Computed values

compound  space group  system  method  remark  result  experiment
orthorhombic HfVO₄  Pmc2₁, No. 26  -  hybrid DFT (HSE06)  -  net magnetic moment μ 0.2 μB/atom  -
rhombohedral ZnIn₂MnO₆  R3, No. 146  -  hybrid DFT (HSE06)  -  calculated width of the largest electronic gap close to E_F 3.501 eV; calculated ε(lowest unoccupied) − ε(highest occupied) 3.501 eV; largest local spin magnetic moment μ_spin 2.788 μB  -
tetragonal Ag₂CuSn  P4/mmm, No. 123  Pd_Cu, on 1 of 8 sublattice sites  MS1  -  average DOS within approximately ±0.4 eV of the Fermi level 0.299 states/eV per atom  -
In3GaTeSe2S  P2/m  -  PET-MAD-S 1.6+D3(BJ) (machine-learned potential)  -  formation energy -0.6 eV per atom  -
tetragonal Mg₁₄InSn  P4/mmm, No. 123  -  DFT (r2SCAN)  -  lattice parameter along the a axis 6.346 Å; lattice constant c 8.955 Å  -
rhombohedral InGaSTe  R3m, No. 160  -  r2SCAN+D3(BJ)-ATM+SOC  -  m_e* 0.16 mₑ  -
TiNbAl2  P4/mmm  Hf substituting for Nb, 1 in 8  hybrid DFT (HSE06)  -  energy of substitution 0.1 eV  -
monoclinic Sn₂GeZnO₄  Pm, No. 6  -  hybrid DFT (HSE06)  doubtful: it includes the strain energy of another functional's geometry  enthalpy of mixing ΔH_mix from the Pm end members Sn₃ZnO₄ and Ge₃ZnO₄ 6.611 meV per atom  -
tetragonal Tl₂MnSnTe₄  I4̄2m, No. 121  neutral Te_Sn, 32-atom supercell  DFT (r2SCAN)  not the ground state  total spin moment m_s of the cell 20 μB; largest local spin magnetic moment μ_spin 4.523 μB  -
AsP  R-3m  sheet, 1 layer  HSE06+D3(BJ)  -  calculated E_gap 2.5 eV  bulk P0.5As0.5 (alloy, Cmce): band gap 0.26 eV (absorption edge from polarised infrared reflection)
tetragonal TiVO₄  I4₁md, No. 109  (100) face, d_slab = 9.7 Å  hybrid DFT (HSE06)  -  largest local spin magnetic moment μ_spin 1.535 μB  -
monoclinic Sr₂GaGeN  P2₁/m, No. 11  -  PET-OMat-S (machine-learned potential)  -  Hill shear modulus 31.87 GPa; polycrystalline Young's modulus (Hill) 78.23 GPa; ν_VRH 0.227; polycrystalline longitudinal sound velocity 4.429 km/s; transverse sound velocity v_t of the polycrystalline aggregate 2.631 km/s; Debye temperature derived from elastic moduli 301.0 K  -
triclinic CsSnS₃  P1̄, No. 2  (110) face, d_slab = 14.4 Å  DFT (PBEsol)  -  E_surf 0.2 J/m2  -
SrIrNiSb2  P4/nmm  (100) surface, 13.6 Å film  DFT (r2SCAN)  -  average DOS within approximately ±0.2 eV of the Fermi level 0.611 states/eV per atom  -
orthorhombic In₄Al₃As₄Sb₃  Imm2, No. 44  neutral Vac_As (site 4 of 4), 28-atom supercell, elemental reference states  DFT (PBEsol)  -  defect formation energy 2.4 eV  -
Ba3GeO  Pnma  -  SOGGA  -  calculated E_gap 0.2 eV  optical gap 0.58 eV (at an unstated temperature, by diffuse reflectance, on a polycrystal)
trigonal Ca₂Au₆Sb  P3̄m1, No. 164  (101̄0) face, d_slab = 16.5 Å  r2SCAN+rVV10  -  average DOS within approximately ±0.2 eV of the Fermi level 0.331 states/eV per atom  -
tetragonal AgZnGa  I4mm, No. 107  Cd_Zn, on 1 of 9 sublattice sites  DFT (LDA)  -  average DOS within approximately ±0.4 eV of the Fermi level 0.243 states/eV per atom  -
Mg4In2N  I41/amd  (110) surface, 6.2 Å film  DFT (r2SCAN)  -  average DOS within approximately ±0.2 eV of the Fermi level 0.424 states/eV per atom  -
monoclinic Hf₂VTe₆  C2/m, No. 12  ultrathin sheet, 1 ML  r2SCAN+D3(BJ)  -  cleaving energy 0.3 J/m2  -
orthorhombic ordered InP₀.₂As₀.₈  Imm2, No. 44  -  hybrid DFT (HSE06)  -  atomic volume 28 Å³ per atom  -
tetragonal LaSn₂O₆  I4̄2m, No. 121  -  DFT (r2SCAN)  -  mass per unit volume 6.064 g/cm3; average nearest-neighbor distance 2.088 Å; lattice parameter along the a axis 5.613 Å; lattice constant c 8.211 Å; avg. distance from Sn to its 6 NNs 2.045 Å  -
hexagonal Ba₂Cu₆P₃  P6̄2m, No. 189  Sr_Ba, on 1 of 6 sublattice sites  DFT (r2SCAN)  -  energy of substitution 0.2 eV  -
orthorhombic SrNi₂Ga₂  Fddd, No. 70  -  PET-OMat-S (machine-learned potential)  -  B_0 65 GPa  -
orthorhombic BaSn₂F₅I  Pmma, No. 51  O_F (site 3 of 3), on 1 of 20 sublattice sites  GAM  doubtful: the moment doesn't fit the electron count, so bands are partly filled on this k-mesh  calculated width of the largest electronic gap close to E_F 2.424 eV; calculated ε(lowest unoccupied) − ε(highest occupied) 0.000 eV  -
Sc5Co4Sn  P4/mmm  (110) surface, 8.7 Å film  hybrid DFT (HSE06)  doubtful: it includes the strain energy of another functional's geometry  E_surf 1.5 J/m2  -
Ca4SO3Cl4  C2  -  SevenNet-0 (machine-learned potential)  doubtful: it includes the strain energy of another functional's geometry  enthalpy of mixing ΔH_mix from the C2/m end members CaOCl and CaSCl 10.46 meV per atom  -
Sr2RuZnO6  C2/m  Al substituting for Zn, 1 in 4  hybrid DFT (HSE06)  -  total spin moment m_s of the cell 9 μB; largest local spin magnetic moment μ_spin 1.768 μB  -
trigonal LaVN₂  P3₁21, No. 152  (101̄0) face, d_slab = 11.2 Å  hybrid DFT (HSE06)  doubtful: it includes the strain energy of another functional's geometry  E_surf 1.0 J/m2  -
monoclinic Ca₂ScBiO₆  P2₁/c, No. 14  (010) face, d_slab = 8.6 Å  DFT (r2SCAN)  -  calculated E_gap 1.5 eV  -
tetragonal TaRu₂Ge  I4/mmm, No. 139  (100) face, d_slab = 10.3 Å  hybrid DFT (HSE06)  -  vacuum work function 4.6 eV  -
orthorhombic HgZn₂O₃  Fdd2, No. 43  (010) face, d_slab = 10.2 Å  DFT (r2SCAN)  -  average nearest-neighbor distance 1.939 Å; film thickness (nucleus to nucleus) 8.615 Å; shortest nearest-neighbor distance 1.853 Å  -